Computed values

Crystal & Space group & Method & Remark & Calculated band gap [eV] & measured \\
\hline
Bi$_2$OS$_2$ & P4/nmm, no. 129 & HSE06+D3 & - & 1.2 & band gap 0.99 eV (tetragonal layered, CeOBiS2 type, powder, diffuse reflectance) \\
ScHf$_3$Zr$_2$ & P-62m, no. 189 & r²SCAN & - & 0.0 & - \\
LiAgTiF6 & P-31c & DD-r2SCANH with spin-orbit coupling & - & 6.4 & - \\
Fe$_5$Ir$_4$ & I4/mmm, no. 139 & r²SCAN & - & 0.0 & - \\
CdBeSe$_2$ & Pna2$_1$, no. 33 & HSE & - & 2.8 & - \\
Nd$_4$Mg$_3$Co$_2$ & P2/m, no. 10 & r²SCAN & 4f levels left out & 0.0 & - \\
Yb$_2$Fe$_3$O$_7$ & P6$_3$/mmc, no. 194 & HSE & - & 0.0 & - \\
ScTi$_2$Sn & Cmcm, no. 63 & r2SCAN+rVV10 & - & 0.0 & - \\
InNbO4 & P2/c & HSE & - & 4.9 & - \\
Hg$_8$Cd$_7$TiTe$_8$S$_8$ & P1, no. 1 & HSE & - & 0.3 & - \\
AlHf$_4$N$_3$ & P6$_3$/mmc, no. 194 & HSE & - & 0.0 & - \\
Ba3ZnTiWO9 & P63mc & HSE & - & 4.5 & - \\